DFT results

compound, space group, experimental value, theory, result
TiPtSi, P-62m, -, r2SCAN, average volume per atom 14.8 Å³ per atom
BiAgCu, P6_3mc, -, MS2, DOS within ~0.2 eV of EF 0.426 states/eV per atom
InCdCa2, P4/mmm, -, r2SCAN, resistivity–mean free path product in the basal plane 12.61 10⁻¹⁶ Ω m²; c-axis resistivity scaling figure of merit (ρ0λ) 17.70 10⁻¹⁶ Ω m²
CdZr2Sc2, I4/mmm, -, PBEsol, DOS within ~0.2 eV of EF 0.969 states/eV per atom; isotropic shear modulus μ (Hill approximation) 36.40 GPa; Young's modulus (Voigt–Reuss–Hill average) 94.68 GPa; C11 131.4 GPa; C12 38.31 GPa; C13 66.41 GPa
InS, R3m, "InS (orthorhombic, Pnnm): smallest direct gap 2.58 eV (single crystal, 10 K, optical absorption)", optB86b-vdW, calculated smallest valence-to-conduction band gap at the same k-point 0.694 eV
Ba2TlKBr6, R3, -, rev-vdW-DF2, C13 11.83 GPa; C33 11.98 GPa; C44 3.30 GPa; Poisson's ratio (Voigt–Reuss–Hill average) 0.394; longitudinal wave speed cL in a polycrystal 2.166 km s⁻¹; S-wave velocity of the polycrystalline material 0.906 km s⁻¹
Rb2Cd2SnTe4, C2/m, -, PBEsol, effective mass of electrons 0.26 m_e
SnHf2S3Se3, P3m1, -, r2SCAN+D3(BJ), frequency of the lowest Γ-point optical mode (negative values denote imaginary frequencies) 18.21 cm⁻¹